Calculated properties

At the DFT (r2SCAN) level, orthorhombic NiGaSn (space group Pnma, orthorhombic) shows a shear modulus of 52 GPa and a Young's modulus of 134 GPa.
According to DFT (r2SCAN), monoclinic Ca₂Cu₂Sn (space group C2/c, monoclinic) has a net moment of 0.0 μB/atom.
At the r²SCAN+rVV10 level, orthorhombic Y₅Ge₆ (space group Cmcm, orthorhombic) shows a volume of 22 Å³/atom.
At the DFT (r2SCAN) level, monoclinic Eu₂IrGa₃ (space group Cm, monoclinic) shows a largest atomic moment of 6.75 μB, a magnetisation of 1.24 T, a size of the spin polarisation at Fermi level of 43 % and a lead of parallel spins over the best other order of 4 meV per magnetic atom.
At the r²SCAN+U+rVV10 level, TiV2O4 (space group Fd-3m) shows a density of 4.63 g/cm³ and an energy above competing phases of 7 meV/atom.
According to DFT (r2SCAN), hexagonal Zr₂MnFe₃ (101̄0) (space group P6₃/mmc, hexagonal) has a surface energy of 2.3 J/m2.
At the DFT (r2SCAN) level, orthorhombic Ni₅Al₂ (space group Cccm, orthorhombic) shows a density of 7.19 g/cm³, an energy above competing phases of 105 meV/atom, a cohesive energy of 4.70 eV/atom and a states at Fermi level of 0.50 per eV per atom.
According to DFT (r2SCAN), the (010) facet of orthorhombic strontium pyrotantalate (Sr₂Ta₂O₇) (space group Cmcm, orthorhombic) has an ionization energy of 6.7 eV.
According to r²SCAN+U, orthorhombic KV₃O₇ (space group Pmmn, orthorhombic) has a bulk modulus of 34 GPa.
According to DFT (r2SCAN), Ni4AlGe3 (space group Cm) has a volume of 13 Å³/atom.
As measured, NiWO4 (P2/c) has a bulk modulus of 137 GPa (monoclinic wolframite, powder, high-pressure synchrotron XRD). According to r²SCAN+U+rVV10, wolframite nickel(II) tungstate has a bulk modulus of 181 GPa.
Experiment gives ScAl2 (Fd-3m) a formation enthalpy of -141.6 kJ/mol (reaction calorimetry). At the the RPA on formation and cohesion (on r²SCAN's orbitals) level, C15 ScAl₂ (space group Fd3̄m, cubic) shows a cohesive energy by the RPA of 3.96 eV per atom and a formation energy by the RPA of -0.502 eV per atom.
At the DFT (r2SCAN) level, chalcopyrite BeSiAs₂ (space group I4̄2d, tetragonal) shows an energy of formation of -0.3 eV/atom.
At the DFT (r2SCAN) level, full-Heusler Co₂TiGe (110) shows a surface energy of 2.2 J/m2.
At the DFT (r2SCAN) level, orthorhombic YZrCo₆B₄ (space group Pmmm, orthorhombic) shows a density of 7.62 g/cm³, an energy above competing phases of 44 meV/atom, a cohesive energy of 5.69 eV/atom and a states at Fermi level of 0.22 per eV per atom.
Measurements on CsAlO2 (Fd-3m) find a volume of 16.60 Å³/atom (diffraction). At the DFT (r2SCAN) level, cubic cesium aluminate (CsAlO₂) (space group Fd3̄m, cubic) shows a volume of 17 Å³/atom.